{"compound": "V2Rh", "space_group": "C2/m", "method": "r2SCAN", "lattice constant a [Å]": 9.496, "lattice constant b [Å]": 2.983, "lattice constant c [Å]": 5.974, "density [g/cm³]": 8.472, "mean distance to the nearest neighbour [Å]": 2.517, "β of the conventional cell [°]": 108.4}
{"compound": "Hf3Ru2Ir", "space_group": "No. 123", "method": "r2SCAN", "lattice constant a [Å]": 3.264, "lattice constant c [Å]": 9.591, "density [g/cm³]": 15.11, "mean distance to the nearest neighbour [Å]": 2.803, "mean distance from Hf to its 8 nearest neighbours [Å]": 2.808}
{"compound": "orthorhombic TiNiSi", "space_group": "No. 62", "method": "r2SCAN", "lattice constant a [Å]": 6.127, "lattice constant b [Å]": 3.642, "lattice constant c [Å]": 6.968, "density [g/cm³]": 5.752, "mean distance to the nearest neighbour [Å]": 2.384, "mean distance from Si to its 9 nearest neighbours [Å]": 2.471, "measured": "a = 6.139 Å (powder, Guinier X-ray diffraction, on the paper's own axes)"}
{"compound": "MgCoNiIn", "space_group": "No. 216", "method": "PBEsol", "lattice constant a [Å]": 6.069, "density [g/cm³]": 7.629, "mean distance to the nearest neighbour [Å]": 2.628, "mean distance from Mg to its 8 nearest neighbours [Å]": 2.628}
{"compound": "CaFe2Ni3", "space_group": "No. 191", "method": "r2SCAN", "lattice constant a [Å]": 5.079, "lattice constant c [Å]": 3.813, "density [g/cm³]": 6.390, "mean distance to the nearest neighbour [Å]": 2.493, "mean distance from Fe to its 6 nearest neighbours [Å]": 2.405}
{"compound": "Ti2I5Br", "space_group": "No. 38", "method": "rev-vdW-DF2", "lattice constant a [Å]": 6.292, "lattice constant b [Å]": 12.34, "lattice constant c [Å]": 6.974, "density [g/cm³]": 4.971, "mean distance to the nearest neighbour [Å]": 2.702, "mean distance from Ti to its 7 nearest neighbours [Å]": 2.769}
{"compound": "NbS2H", "system": "two-dimensional (2D) nanosheet, bilayer, 0° twist, S atop H", "method": "HSE06+D3", "lattice constant a [Å]": 3.298, "height between the outermost atoms [Å]": 9.597, "spacing of the two layers' centres [Å]": 6.354}
{"compound": "HfFeIrGa", "space_group": "No. 216", "method": "HSE06", "lattice constant a [Å]": 6.143, "density [g/cm³]": 14.22, "mean distance to the nearest neighbour [Å]": 2.660, "mean distance from Ga to its 8 nearest neighbours [Å]": 2.660}
{"compound": "CaCuBi", "space_group": "No. 216", "method": "r2SCAN", "lattice constant a [Å]": 6.642, "density [g/cm³]": 7.085, "mean distance to the nearest neighbour [Å]": 2.876, "mean distance from Bi to its 4 nearest neighbours [Å]": 2.876}
{"compound": "NbRu", "space_group": "P4/mmm", "method": "r2SCAN", "lattice constant a [Å]": 3.048, "lattice constant c [Å]": 3.398, "density [g/cm³]": 10.21, "mean distance to the nearest neighbour [Å]": 2.744, "mean distance from Ru to its 14 nearest neighbours [Å]": 2.924, "measured": "a = 3.106 Å (β' martensite, tetragonal, intermediate-temperature phase)"}
{"compound": "BaMg2Sb2", "space_group": "No. 139", "method": "r2SCAN", "lattice constant a [Å]": 4.572, "lattice constant c [Å]": 14.82, "density [g/cm³]": 4.604, "mean distance to the nearest neighbour [Å]": 3.057, "mean distance from Ba to its 8 nearest neighbours [Å]": 3.781, "measured": "BaMg2Sb2 (Al2CaSi2 type, P-3m1): density = 4.47 g/cm³ (X-ray density)"}
{"compound": "LaAgCdP2", "space_group": "No. 156", "method": "HSE06", "lattice constant a [Å]": 4.307, "lattice constant c [Å]": 6.993, "density [g/cm³]": 6.224, "mean distance to the nearest neighbour [Å]": 2.703, "mean distance from La to its 6 nearest neighbours [Å]": 3.001}
{"compound": "IrGa2", "space_group": "C2/m", "method": "r2SCAN", "lattice constant a [Å]": 9.133, "lattice constant b [Å]": 3.038, "lattice constant c [Å]": 7.329, "density [g/cm³]": 11.90, "mean distance to the nearest neighbour [Å]": 2.536, "β of the conventional cell [°]": 114.4}
{"compound": "InSH", "space_group": "Pm", "method": "HSE06+D3", "lattice constant a [Å]": 3.869, "lattice constant b [Å]": 10.46, "lattice constant c [Å]": 3.869, "density [g/cm³]": 3.620, "mean distance to the nearest neighbour [Å]": 1.925, "β of the conventional cell [°]": 120.0}
{"compound": "Ti2Cu3", "space_group": "No. 129", "method": "PBEsol", "lattice constant a [Å]": 3.112, "lattice constant c [Å]": 13.80, "density [g/cm³]": 7.115, "mean distance to the nearest neighbour [Å]": 2.562, "mean distance from Ti to its 10 nearest neighbours [Å]": 2.668, "measured": "a = 3.13 Å (Ti2Cu3 type)"}
{"compound": "LaRuGe", "space_group": "No. 129", "method": "r2SCAN", "lattice constant a [Å]": 4.339, "lattice constant c [Å]": 7.077, "density [g/cm³]": 7.793, "mean distance to the nearest neighbour [Å]": 2.703, "mean distance from Ru to its 4 nearest neighbours [Å]": 2.518}
{"compound": "hexagonal CdTe", "method": "r2SCAN", "lattice constant a [Å]": 4.632, "lattice constant c [Å]": 7.597, "density [g/cm³]": 5.647, "mean distance to the nearest neighbour [Å]": 2.839, "mean distance from Cd to its 4 nearest neighbours [Å]": 2.841, "measured": "a = 4.57, c = 7.47 Å (wurtzite, 298 K), density = 5.9 g/cm³ (wurtzite, 300 K)"}
{"compound": "RbAuC2", "space_group": "No. 123", "method": "r2SCAN", "lattice constant a [Å]": 4.494, "lattice constant c [Å]": 5.193, "density [g/cm³]": 4.852, "mean distance to the nearest neighbour [Å]": 1.924}
{"compound": "FeCo2Zn", "space_group": "Fm-3m", "method": "PBEsol", "lattice constant a [Å]": 5.608, "density [g/cm³]": 9.005, "mean distance to the nearest neighbour [Å]": 2.428, "mean distance from Zn to its 8 nearest neighbours [Å]": 2.428}
{"compound": "NbFeCo4", "space_group": "F-43m", "method": "PBEsol", "lattice constant a [Å]": 6.533, "density [g/cm³]": 9.159, "mean distance to the nearest neighbour [Å]": 2.434, "mean distance from Nb to its 16 nearest neighbours [Å]": 2.740}
{"compound": "BaSrNi2Sn2", "space_group": "No. 8", "system": "(1+1) SL", "method": "r2SCAN", "remark": "doubtful", "lattice constant a [Å]": 12.48, "mean distance from Ba to its nearest neighbour [Å]": 2.975}
{"compound": "ZnGeP2", "space_group": "No. 160", "method": "r2SCAN", "lattice constant a [Å]": 3.850, "lattice constant c [Å]": 18.75, "density [g/cm³]": 4.139, "mean distance to the nearest neighbour [Å]": 2.309, "mean distance from Ge to its 4 nearest neighbours [Å]": 2.385, "measured": "ZnGeP2 (chalcopyrite, I-42d): density = 4.17 g/cm³"}
{"compound": "Mg3ZnSe2Te2", "space_group": "Pmm2", "method": "HSE06", "lattice constant a [Å]": 4.325, "lattice constant b [Å]": 8.724, "lattice constant c [Å]": 6.128, "density [g/cm³]": 3.960, "mean distance to the nearest neighbour [Å]": 2.597, "mean distance from Se to its 4 nearest neighbours [Å]": 2.587}
{"compound": "Ti3Al", "space_group": "No. 59", "method": "r2SCAN", "lattice constant a [Å]": 4.649, "lattice constant b [Å]": 5.586, "lattice constant c [Å]": 5.125, "density [g/cm³]": 4.257, "mean distance to the nearest neighbour [Å]": 2.782, "mean distance from Ti to its 12 nearest neighbours [Å]": 2.872, "measured": "Ti3Al (P63/mmc): density = 4.2 g/cm³"}
{"compound": "Ni4Au", "space_group": "No. 71", "method": "PBEsol", "lattice constant a [Å]": 2.610, "lattice constant b [Å]": 3.418, "lattice constant c [Å]": 13.21, "density [g/cm³]": 12.17, "mean distance to the nearest neighbour [Å]": 2.439, "mean distance from Ni to its 11 nearest neighbours [Å]": 2.512}
{"compound": "zircon-type GdVO4", "method": "PBEsol", "lattice constant a [Å]": 7.187, "lattice constant c [Å]": 6.293, "density [g/cm³]": 5.562, "mean distance to the nearest neighbour [Å]": 1.811, "mean distance from V to its 4 nearest neighbours [Å]": 1.708, "measured": "a = 7.211, c = 6.35 Å (zircon type, X-ray diffraction), density = 5.47 g/cm³ (single crystal)"}
{"compound": "Cd4SeTe3", "space_group": "No. 160", "method": "PBEsol", "lattice constant a [Å]": 4.523, "lattice constant c [Å]": 44.25, "density [g/cm³]": 5.791, "mean distance to the nearest neighbour [Å]": 2.744, "mean distance from Cd to its 4 nearest neighbours [Å]": 2.770}
{"compound": "TiZnMg2", "space_group": "P4/mmm", "method": "PBEsol", "lattice constant a [Å]": 4.039, "lattice constant c [Å]": 4.303, "density [g/cm³]": 3.829, "mean distance to the nearest neighbour [Å]": 2.856, "mean distance from Zn to its 12 nearest neighbours [Å]": 2.919}
{"compound": "L12 TaCo3", "method": "r2SCAN", "lattice constant a [Å]": 3.602, "density [g/cm³]": 12.71, "mean distance to the nearest neighbour [Å]": 2.547, "mean distance from Ta to its 12 nearest neighbours [Å]": 2.547, "measured": "a = 3.61 Å (α cP4), density = 12.25 g/cm³ (α, Cu3Au type, X-ray density, metastable phase, X-ray diffraction)"}
{"compound": "TaMoCr2C2", "space_group": "No. 6", "method": "r2SCAN", "lattice constant a [Å]": 4.614, "lattice constant b [Å]": 2.943, "lattice constant c [Å]": 5.073, "density [g/cm³]": 9.794, "mean distance to the nearest neighbour [Å]": 2.026, "β of the conventional cell [°]": 94.80}
{"compound": "FeNi2W", "space_group": "No. 123", "method": "PBEsol", "lattice constant a [Å]": 3.490, "lattice constant c [Å]": 3.747, "density [g/cm³]": 12.99, "mean distance to the nearest neighbour [Å]": 2.468, "mean distance from W to its 12 nearest neighbours [Å]": 2.530}
{"compound": "UCuSn", "space_group": "No. 194", "method": "PBEsol", "lattice constant a [Å]": 4.841, "lattice constant c [Å]": 5.638, "density [g/cm³]": 12.20, "mean distance to the nearest neighbour [Å]": 2.803, "mean distance from Cu to its 11 nearest neighbours [Å]": 2.982}